Computed values

Crystal	Symmetry	System	Method	Remark	Calculated E_gap [eV]	measured
Hf2TiTe6	P-3m1	-1% biaxial strain parallel to (0001)	HSE06+D3(BJ)	-	0.0	-
CaC2-II	-	-	HSE	-	3.3	-
In3AsS3	Cm	-	HSE	-	1.2	-
CuScSiTe4	I-4	-	HSE	-	1.5	-
SrCeHg2	P4/mmm	-	HISS	-	0.0	-
monoclinic AgCNS	-	shear strain of +3% between the [010] and [100] directions	HSE	-	3.6	AgCNS (C2/c): band gap 3.4 eV (powder, nanostructure, diffuse reflectance)
Sc2AlN3	Pmmm	-	SCAN0	-	2.4	-
SrMgPd2Zn2	P-3m1	-	HSE	-	0.0	-
ordered MgS0.5Se0.5	R-3m	-	HSE	-	2.9	-
Cu2SiS3	Cmc2_1	+2.25% biaxial strain parallel to (010)	HISS	-	2.8	unstrained Cu2SiS3 (phase not stated): band gap 2.56 eV
AlB4N5	R3m	-	r2SCAN+rVV10	-	3.4	-
Pt3Si2	P-3m1	-	MS-PBEl	-	0.0	-
TaPt	P4/nmm	-3% biaxial strain in the (100) plane	HSE	-	0.0	unstrained TaPt (phase not stated): band gap 0 eV (a metal, no gap)
CoPt3Ni4	P4/mmm	-	HSE	doubtful: it relaxed to a cell whose proportions differ from the given one's by over 8%	0.0	-
AlGa2P2Sb	Cm	-1% biaxial strain parallel to (100)	GGA-PBEsol	-	0.7	-
ZrNi6Al	P4/mmm	-3% biaxial strain parallel to (110)	HSE	-	0.0	-
Li2MgGeTe4	I-4	+1% biaxial strain in the (001) plane	GGA-PBEsol	-	1.1	-
SnGe3Se3Te	Pm	-	revTPSS	-	0.6	-
ordered Ga0.25Al0.75P0.5Sb0.5	P-4m2	uniaxial ε_[001] = +2%, ε_⊥ = 0	DSH	-	1.6	-
SrGeN2	I-42d	-	GW (G₀W₀@HSE06)	-	4.3	-
CaCo2Ge2	I4/mmm	-	HISS	-	0.0	-
alpha′-Ag3In	Pm-3m	shear strain of +5.4% between the [110] and [001] directions	HSE	-	0.0	-
BaGaInS4	P4/nbm	-	M06-2X	-	6.2	-
RbMg4Sb3	P4/mmm	at 8 GPa	vdW-DF2	-	0.6	-